K<sub>2</sub>CeP<sub>2</sub>O<sub>8</sub> (I4<sub>1</sub>/amd, no. 141) by B3LYP -> lattice constant a 6.879 Å, lattice constant c 17.915 Å; vs expt.: a = 7.032, c = 16.68 Å (diffraction)
IrO2 (P42/mnm) by RPBE -> lattice constant a 4.566 Å, lattice constant c 3.192 Å; vs expt.: a = 4.499, c = 3.155 Å (rutile)
CrF2 (P21/c) by AM05 -> lattice constant a 3.626 Å, lattice constant b 4.672 Å, lattice constant c 5.470 Å, cell angle β 119.68 degrees; vs expt.: a = 3.505 Å (diffraction cell quoted from ICSD 31827, on the paper's own axes)
InTi<sub>2</sub>C MAX phase by BEEF-vdW -> lattice constant a 3.147 Å, lattice constant c 14.225 Å; vs expt.: a = 3.13, c = 14.06 Å (MAX phase)